Calculated properties

InGaScSb3 (space group I4mm) by r2SCAN+rVV10 => density of electronic states g(E) within roughly 0.4 eV on either side of the Fermi level 0.424 states/eV per atom
Ta3SeS5, sheet by SevenNet-l3i5 (machine-learned potential) (remark: doubtful: the cell and its end members may not have kept one structure) => E_mix (reference: TaS2 and TaSe2 sheets of the same type) -1.693 meV atom⁻¹
TlMg2Ba (space group Fm-3m, cubic) by r2SCAN+D4 => density of electronic states g(E) within roughly 0.4 eV on either side of the Fermi level 0.387 states/eV per atom
SiSn (space group Ama2, orthorhombic), arsenic dopant on a silicon site (As_Si) (3-fold site), 1 in 16 by PBEsol => unit-cell edge length a 5.276 Å, b-axis length 6.293 Å, c-axis length 10.27 Å, avg. dopant–NN distance 2.472 Å, relative change in mean atomic volume 0.434 %
ZrSSe, freestanding sheet by revTPSS => valence band maximum below the vacuum level 6.00 eV
Si2GeSn (space group P3m1, trigonal), (11-20)-oriented surface, 8.1 Å film, hydrogen-capped by PBEsol => slab thickness between the outermost non-H nuclei 6.425 Å, shortest distance between non-H atoms 2.358 Å
Pt12Ti4Si15Ge (space group Cm, monoclinic) by PBE => density of electronic states g(E) within roughly 0.4 eV on either side of the Fermi level 0.505 states/eV per atom
AgP2BiSe6 (space group R-3, rhombohedral), freestanding sheet, 4 layers by HSE06@PBE => calculated minimum direct band gap 2.157 eV [experimental value: AgP2BiSe6 (R-3): smallest direct gap = 1.67 eV (at 20 K, by thermoreflectance, on a thin flake)]
Sn3SiGeC3 (space group R3m, rhombohedral), (11-20)-oriented surface, 3.6 Å film by PBE => average nearest-neighbour interatomic distance 1.930 Å, film thickness t from the outermost nuclear positions 3.160 Å, shortest interatomic contact 1.297 Å
VGaSr2O6 (space group Fm-3m, cubic) by PBEsol => ρ_calc 5.740 g/cc, average nearest-neighbour interatomic distance 2.051 Å, unit-cell edge length a 7.683 Å, mean interatomic distance between strontium and its 12 nearest neighbouring atoms 2.717 Å
Ge4H, freestanding sheet, with Cl for the outermost H by PBE => WF 5.89 eV
Ge2Sc2SeTe4 (space group Cm) by WC (remark: doubtful: it includes the strain energy of another functional's geometry) => formation enthalpy -0.76 eV atom⁻¹
Al2NP (space group P3m1, trigonal), (11-20)-oriented surface, 5.2 Å film by HSEsol => valence band maximum below the vacuum level 5.94 eV
SnGe3O8 (space group C2/m, monoclinic) by PBE => formation enthalpy -1.59 eV atom⁻¹
Al2ScInO6 (space group P2_1/c, monoclinic), (010)-oriented surface, 5.1 Å film by PBEsol => surface energy 1.18 J m-2
AuSn2 (space group Fm-3m) by BLYP => density of electronic states g(E) within roughly 0.4 eV on either side of the Fermi level 0.492 states/eV per atom